DFT results

In2GeSiO7 (Pm)
functional: DFT (PBE)
computed energy band gap: 1.64 eV

ZrSnS4, sheet
functional: GLLB-SC
electron band mass: 0.34 mₑ

Al2GaN3 (Cm), (001)-plane biaxial strain: +2.4%
functional: DFT (PBE)
volume: 11.4 Å³/atom

ordered PbS0.25Se0.375Te0.375 (Pmm2)
functional: r2SCAN+rVV10
remark: doubtful
electron band mass: 0.72 mₑ

InAlAsBi (R3m)
functional: PBE+D3(BJ)
remark: doubtful
second-order elastic constant C44: 20.40 GPa
Poisson's ratio (Voigt–Reuss–Hill average): 0.296
longitudinal sound velocity v_l (polycrystalline): 3.694 km s⁻¹
transverse acoustic velocity v_T in polycrystalline form: 1.990 km s⁻¹
θ_D from the mean sound velocity: 211.3 K

InGaAl4N6 (Cm)
functional: DFT (LDA)
computed E_g^dir: 2.638 eV

Zr2HfCN2 (P3m1), at 2 GPa
functional: DFT (LDA)
DOS(E_F): 0.316 states/eV per atom

PbSnBa2O6 (Fm-3m)
functional: DFT (PBEsol)
volume: 14.8 Å³/atom

InCdAlO4 (R3m), at 7.5 GPa
functional: DFT (PBEsol)
volume: 11.7 Å³/atom

ordered In0.2Ga0.8P0.6As0.4 (R3m)
functional: DFT (PBEsol)
lattice parameter a: 3.968 Å
cell parameter along the c axis: 48.70 Å
density: 4.775 g/cm³
mean nearest-neighbour (NN) spacing: 2.389 Å

Si3C (P3m1), (0001)-plane biaxial strain: +0.8%
functional: DFT (r2SCAN)
lattice parameter a: 3.448 Å
cell parameter along the c axis: 17.76 Å
density: 2.623 g/cm³
mean nearest-neighbour (NN) spacing: 2.047 Å
distance from silicon to the closest atom in its first coordination shell: 1.922 Å
longest Si bond length in the first coordination shell: 2.352 Å

Al3CoPtIr (P4mm)
functional: DFT (PBEsol)
volume: 13.1 Å³/atom

BeHg2 (Amm2)
functional: TPSS
computed energy band gap: 0.00 eV

α-tin
functional: DFT (LDA)
Poisson's ratio (Voigt–Reuss–Hill average): 0.249
Vickers hardness H_V from an empirical formula: 4.156 GPa
longitudinal sound velocity v_l (polycrystalline): 3.712 km s⁻¹
transverse acoustic velocity v_T in polycrystalline form: 2.145 km s⁻¹
θ_D from the mean sound velocity: 221.1 K
lab value: Debye temperature = 210 K (gray, calorimetric, low-temperature limit); Sn (I41/amd): Poisson's ratio = 0.36, Vickers hardness = 7 kgf/mm² (microhardness), longitudinal speed of sound = 3.32 km/s (298 K), transverse speed of sound = 1.74 km/s

MnRb2Te2 (Ibam), at 8 GPa
functional: PET-OMat-S (machine-learned potential)
volume: 31.3 Å³/atom
lab value: MnRb2Te2 (Ibam) at ambient pressure: volume = 39.08 Å³/atom (diffraction)

B1 silver chloride, [001] axis strained uniaxially by +3%
functional: DFT (LDA)
lowest Γ-point phonon frequency excluding acoustic modes (imaginary reported as negative): 86.22 cm^-1
average high-frequency dielectric constant: 5.805
lab value: unstrained AgCl (Fm-3m): electronic permittivity = 4 (square of refractive index)